Computed values

Compound	Symmetry	Case	experiment	Theory	Theoretical E_g [eV]
monoclinic As2OSe2	C2/m, no. 12	-	-	DSH	1.40
monoclinic AuAlS2(110) slab	P2/c, no. 13	6.3 Å slab	-	HISS	4.08
tetragonal AgZn2BO4	I-42m, no. 121	-	-	LDA	0.42
monoclinic Ir2Rh3Pt2	C2/m, no. 12	-	-	BEEF-vdW	0.00
orthorhombic HfMoN2(100) slab	Pnma, no. 62	10.9 Å slab	-	HSE06	0.00
face-centered cubic Ag(311) slab	-	9.8 Å slab	bulk Ag (Fm-3m): band gap = 0 eV (a metal, no gap)	PBEsol+D3(BJ)	0.00
rhombohedral Ta5Nb2Ni6	R-3m, no. 166	-	-	HSE06	0.00
orthorhombic Sc2Zn(100) slab	Pnma, no. 62	9.2 Å slab	-	PBEsol	0.00
tetragonal Mg4Rh3Cu(100) slab	I4/mmm, no. 139	6.6 Å slab	-	HSE06	0.00
triclinic AgBSe2	P-1, no. 2	-	-	N12-SX	1.84
monoclinic V2Mo2Si7Ge	Cm, no. 8	-	-	BEEF-vdW	0.00
tetragonal Al5P4Sb(100) slab	I-4, no. 82	17.7 Å slab	-	HSE06	1.24